WSiO$_{4}$ in I4$_{1}$md, no. 109, chemically ordered, Imm2 | DFT (PBEsol) | V/N: 9.4 Å³ per atom
NiPt in Pmma, no. 51, under 9 GPa pressure | DFT (PBEsol) | magnetization M: 0.47 μB per atom [observed: Ni0.5Pt0.5 (alloy, Fm-3m) at ambient pressure: saturation moment per atom = 0.22 μB (average moment per atom)]
Ba$_{2}$InBiO$_{6}$ in P4/mmm, no. 123, P4/mmm ordering, 67% unlike pairs | PBE0-1/3 (remark: doubtful: it includes the strain energy of another functional's geometry) | E − E(Fm$\bar{3}$m ordering): 17.89 meV atom⁻¹
SrPdZnAs$_{2}$ in I$\bar{4}$m2, no. 119 | MS2 (remark: doubtful: it includes the strain energy of another functional's geometry) | formation energy: -0.65 eV per atom
Ga$_{5}$Al$_{3}$Sb$_{5}$As$_{3}$ in Pm, no. 6 | PET-OMat-S (machine-learned potential) | V/N: 28.1 Å³ per atom
Mn$_{3}$FeCo$_{4}$ in P4/mmm, no. 123 | rVV10 (remark: without LO-TO splitting) | highest-frequency Γ mode without LO–TO splitting: 300 cm^-1
MnGa$_{2}$Al$_{6}$ in P$\bar{6}$, no. 174 | DFT-LDA | density of states within about 0.4 eV of the Fermi energy: 0.407 states/eV per atom
MoWC$_{2}$ in P$\bar{6}$m2, no. 187, lattice fixed to that of NbMoC$_{2}$ | r2SCAN meta-GGA | Debye temperature Θ$_{D}$ from the average sound velocity: 677.5 K
MgZn$_{4}$STe$_{4}$ in I$\bar{4}$m2, no. 119 | SevenNet-l3i5 (machine-learned potential) | isotropic shear modulus μ (Hill approximation): 19.77 GPa | E$_{VRH}$: 52.00 GPa | elastic stiffness constant C$_{11}$: 77.94 GPa | elastic stiffness constant C$_{12}$: 22.48 GPa | elastic stiffness constant C$_{13}$: 39.21 GPa | elastic stiffness constant C$_{33}$: 63.48 GPa
HgSnSeTe in P6$_{3}$mc, no. 186, under 4.5 GPa pressure | rev-vdW-DF2 | V/N: 28.7 Å³ per atom
TiMnIrGe in F$\bar{4}$3m, no. 216 | HISS (remark: without LO-TO splitting) | highest-frequency Γ mode without LO–TO splitting: 303 cm^-1
sodium monoxide in P4$_{2}$/mnm, no. 136 | QSGW | theoretical E$_{g}$ (direct): 4.767 eV
D03 triiron aluminide, ε$_{biax}$ = -1% in the (111) plane | WC | density of states within about 0.2 eV of the Fermi energy: 0.829 states/eV per atom | average Fermi velocity: 2.585 10⁵ m/s | DOS spin polarization near E$_{F}$: -43.68 % | largest local magnetic moment (spin contribution): 2.308 μ_B [observed: unstrained Fe3Al (D03, Fm-3m): ordered moment = 1.46 μB (for Fe, 298 K, A site, neutron diffraction)]
MgZn5S3Te3 in P3m1 | PET-OMAD-S+D3(BJ) (machine-learned potential) | V/N: 23.3 Å³ per atom
oxygen difluoride in Fm$\bar{3}$m, no. 225 | rev-vdW-DF2 | density of states within about 0.2 eV of the Fermi energy: 2.039 states/eV per atom | average Fermi velocity: 1.238 10⁵ m/s | ΔE relative to Pnma: 1203 meV atom⁻¹
Cd4ZnO5 in I4 | HSE06 hybrid DFT | theoretical E$_{g}$: 1.01 eV [observed: Cd0.8Zn0.2O (alloy, Fm-3m): optical gap = 2.52 eV (film, Optical gap)]